crystal; symmetry; case; experiment; theory; remark; V/N [Å3/atom]
Co3NiSi4; R3; at 6 GPa; -; CHGNet 0.3.0 (machine-learned potential); -; 10.7
alpha-magnesium orthosilicate; -; under uniaxial strain of +0.75% in the [100] direction; unstrained Mg2SiO4 (Pnma): volume 10.37 Å³/atom (diffraction); rigid-ion Morse (force field); -; 10.6
PbTiO2S; Amm2, no. 38; 8 GPa; -; CHGNet 0.3.0 (machine-learned potential); -; 15.0
Pb2SnSSe2; Immm, no. 71; under uniaxial strain of +1.5% in the [100] direction; -; PBE; -; 28.9
Hg5SSe4; R3m; +2% uniaxial strain along [0001]; -; PBEsol; -; 28.5
sodium peroxide; P-62m, no. 189; under biaxial strain of -0.8% in the (11-20) plane; unstrained NaO (P-62m): volume 12.40 Å³/atom (diffraction); LDA; -; 11.3
CsCl-type PdAl; -; under biaxial strain of -0.5% in the (110) plane; -; MEAM (force field); -; 13.2
TaSi4C3Ge2; P3m1; at 0.5 GPa; -; GFN1-xTB (tight binding); -; 14.5
TiPtSi; Pnma; -; -; PBEsol; -; 14.5
ZrPtS4; P2/m; -; -; PBE+D3(BJ); -; 19.7
HfZrN2; P-6m2, no. 187; under uniaxial strain of +2.4% in the [0001] direction; -; PET-MAD-S 1.6 (machine-learned potential); -; 12.0
alabandite (manganese sulfide); -; -; volume 17.82 Å³/atom (diffraction); LDA; "not the ground state; doubtful"; 13.7